DFT results

formula & space group & case & functional & computed band gap [eV] & expt. \\
\hline
Bi2MnTe4 & - & 2D sheet, 2L, parallel orientation, Te eclipsing Te & PBE+D3(BJ) & 0.48 & - \\
tetragonal Zn2CdMgO4 & P4/mmm & (1,1) superlattice & WC & 0.18 & - \\
trigonal PtPdTe2Se2 & P3m1 & (1,1) superlattice & DFT (LDA) & 0.00 & - \\
Cu2ScGaO4 & P-3m1 & 1 + 1 superlattice & LDA+U & 1.47 & - \\
Mg2Zn2SSeTe2 & P4mm & 1 + 1 superlattice & DFT-HSE06 & 0.00 & - \\
trigonal ordered CdSe0.5Te0.5 & P3m1 & - & DFT (LDA) & 0.00 & - \\
tetragonal TiZrBa2O6 & P4/mmm & (1,1) superlattice & DFT-PBE & 1.86 & TiZrBa2O6 (alloy, Pm-3m): band gap 3.3 eV (diffuse reflectance) \\
orthorhombic CoNi3Fe3Mn & Pmm2 & (2,2) superlattice & DFT (LDA) & 0.00 & - \\
Sb2Se2Te & - & sheet, two layers, turned 180°, Se over Se & HSE06@PBE & 0.56 & - \\
AgCu3Ni2Sn2 & Pmm2 & - & r2SCAN+rVV10 & 0.00 & - \\
zirconium(IV) sulfide (ZrS2) & - & 2D sheet, two stacked monolayers, same orientation, sulfur above deeper-lying sulfur & HSEsol & 1.75 & - \\
molybdenum(IV) selenide (MoSe2) & - & 2D sheet, bilayer, 180° twist, Se on top of Se & DFT-r2SCAN & 1.55 & - \\
orthorhombic SnSi2Ge3 & Imm2 & - & DFT-PBEsol & 0.21 & - \\
cubic potassium hexabromoselenate(IV) (K2SeBr6) & Fm-3m & - & HSE06@PBE & 2.43 & - \\
monoclinic W4S4Se3Te & Pm & - & HSE06@PBE & 1.23 & - \\
hexagonal close-packed iridium & - & - & SCAN & 0.00 & Ir (Fm-3m): band gap 0 eV (a metal, no gap) \\
Cd2SSe & P3m1 & - & DFT-HSE06 & 1.46 & - \\
trigonal MoWSe2TeS & P3m1 & (1,1) superlattice & DFT (LDA) & 0.37 & - \\
trigonal GaSbAl2N2As2 & P3m1 & (1,1) superlattice & MS2 & 0.00 & - \\
VTeSe & - & sheet, two layers, turned 180°, Se over a hollow & PBE+D3(BJ) & 0.00 & - \\
monoclinic ordered Hf0.5Ti0.5C & C2/m & - & DFT-PBE & 0.00 & - \\
cadmium(II) chloride (CdCl2) & - & 2D sheet, two monolayers in the same orientation, chlorine above cadmium & DFT-r2SCAN & 4.44 & - \\
monoclinic PdNiPt2Si4 & Pm & (2,2) superlattice & DFT-PBE & 0.00 & - \\
monoclinic AlGa2BP4 & Pm & - & GW (G0W0@PBEsol) & 1.38 & - \\
cadmium thiogallate (CdGa2S4) & - & - & DFT-PBEsol & 1.94 & band gap 3.44 eV (298 K, direct; nature of gap disputed, absorption) \\
cubic cesium hexabromotungstate(IV) (Cs2WBr6) & Fm-3m & - & DFT-PBE & 0.00 & - \\
tetragonal Ga2InAlAs4 & P-4m2 & (1,1) superlattice & optB88-vdW & 0.36 & - \\
orthorhombic AgPtMo2 & Pmm2 & - & DFT-PBEsol & 0.00 & - \\
orthorhombic GaInPAs & Pmm2 & - & PBE0 & 1.54 & - \\
MoVS2Se2 & P3m1 & - & DFT-r2SCAN & 0.00 & - \\
trigonal MoHfCN & P-3m1 & (4,4) superlattice & DFT (LDA) & 0.00 & - \\
diamond-cubic Ge & Fd-3m & - & DFT-HSE06 & 0.30 & - \\